Calculated properties

With r²SCAN, we obtain for Hf4Cu3 (I4/mmm) a volume of 17.4 Å³/atom.
With HSE06+D3, we obtain for C6Br6 (P21/c) (+0.75% biaxial strain in the (100) plane) a volume of 23.3 Å³/atom.
Calculations on SnGeSe2 (Pm) (uniaxial strain ε = +1.5% along [010]) with r²SCAN+rVV10 yield a volume of 25.6 Å³/atom.
With r²SCAN, we obtain for La2NiPtO6 (P21/c) (no spin) a volume of 12.3 Å³/atom.
With PET-OMAD-S (machine-learned potential), we obtain for GaPt3Y4 (Pmm2) ((001)-plane biaxial strain: +2%) a volume of 22.2 Å³/atom.
Experiment gives Ge (P43212) a volume of 20.45 Å³/atom (diffraction). With vdW-DF-cx, we obtain for Ge (P43212) a volume of 21.4 Å³/atom.
With N12, we obtain for Rb3NiH6 (Fm-3m) a volume of 16.1 Å³/atom.
Calculations on Ni3In4Sn (P4mm) (+1.5% uniaxial strain along [110]) with GGA-PBEsol yield a volume of 17.8 Å³/atom.